Calculated properties

Crystal  Symmetry  System  measured  Functional  Result
MnOsAl  P4/nmm  +2% uniaxial strain along [100]  -  HSE06  lowest optical phonon at the zone centre (negative if imaginary) 126.1 cm⁻¹
Ta₄Nb₇Mo  I4/mmm  -  -  SevenNet-l3i5 (machine-learned potential)  lowest optical phonon at the zone centre (negative if imaginary) 53.93 cm⁻¹
CoAs2  P21/c  -  thermal conductivity 11.7 W/(m K) (polycrystal, 300 K, total thermal conductivity)  r2SCAN  lowest optical phonon at the zone centre (negative if imaginary) 106.1 cm⁻¹; mean lattice thermal conductivity at 300 K 26.97 W/(m K); mean lattice thermal conductivity at 300 K with a single isotope of each element 26.97 W/(m K)
Zr3P4  I-43d  -  -  PBEsol  lowest optical phonon at the zone centre (negative if imaginary) 121.2 cm⁻¹
Sr2CuZn  R3m  -  -  HSE06  lowest optical phonon at the zone centre (negative if imaginary) 64.95 cm⁻¹
SrCO3  R3m  -1% uniaxial strain along [1-100]  -  MACE-MPA-0 (machine-learned potential)  lowest optical phonon at the zone centre (negative if imaginary) 52.92 cm⁻¹
ZrSiO₄  P4/nbm  -  ZrSiO4 (zircon, I41/amd): thermal conductivity 0.05 W/(cm K) (ceramic), thermal conductivity 0.0401 W/(cm K) (single crystal, in the basal plane, 318.7 K, natural crystal with some impurity), thermal conductivity 4.05 W/(m K) (single crystal, along c, 311 K, natural mineral, high vacuum apparatus)  PBEsol  lowest optical phonon at the zone centre (negative if imaginary) 167.9 cm⁻¹; mean lattice thermal conductivity at 300 K 14.28 W/(m K); lattice thermal conductivity across the c axis at 300 K 12.78 W/(m K); lattice thermal conductivity along the c axis at 300 K 17.30 W/(m K); mean lattice thermal conductivity at 300 K with a single isotope of each element 14.58 W/(m K)
TaHfInC  P6̄m2  -  -  PBEsol  lowest optical phonon at the zone centre (negative if imaginary) 51.46 cm⁻¹; resistivity from phonons at 300 K (in the basal plane) 22.83 μΩ cm; resistivity from phonons at 300 K (along c) 39.61 μΩ cm; electron-phonon coupling constant λ 0.268; electrons' mean free path at 300 K 9.319 nm
WTi₂C₂Si  P6₃/mmc  -  -  PET-OMat-S (machine-learned potential)  lowest optical phonon at the zone centre (negative if imaginary) 59.01 cm⁻¹
InBNP  R3m  at 10 GPa  -  r2SCAN  lowest optical phonon at the zone centre (negative if imaginary) 142.8 cm⁻¹; mean lattice thermal conductivity at 300 K 91.29 W/(m K); lattice thermal conductivity across the c axis at 300 K 106.3 W/(m K); lattice thermal conductivity along the c axis at 300 K 61.31 W/(m K); mean lattice thermal conductivity at 300 K with a single isotope of each element 93.16 W/(m K)
Ag₂ZnPbTe₄  I4̄2m  -  -  r2SCAN  lowest optical phonon at the zone centre (negative if imaginary) 32.39 cm⁻¹
rutile GeO₂  -  -2% uniaxial strain along [110]  unstrained GeO2 (P42/mnm): electronic permittivity 4.4 (along c); unstrained GeO2 (tetragonal, rutile, P42/mnm): refractive index 2.05  LDA  lowest optical phonon at the zone centre (negative if imaginary) 144.2 cm⁻¹; mean electronic relative permittivity 4.285; long-wavelength refractive index (mean over directions) 2.070
Si₂Te  Cmcm  at 2 GPa  -  rVV10  lowest optical phonon at the zone centre (negative if imaginary) 32.43 cm⁻¹
GeSi₄  I4̄m2  at 0.5 GPa  -  PET-OMAD-S (machine-learned potential)  lowest optical phonon at the zone centre (negative if imaginary) 79.18 cm⁻¹
Zn2Y2Cu2As3P  Cm  -  -  GAM  lowest optical phonon at the zone centre (negative if imaginary) 41.27 cm⁻¹
rock-salt TiC  Fm-3m  +0.5% uniaxial strain along [110]  -  PET-OMat-S (machine-learned potential)  lowest optical phonon at the zone centre (negative if imaginary) 460.2 cm⁻¹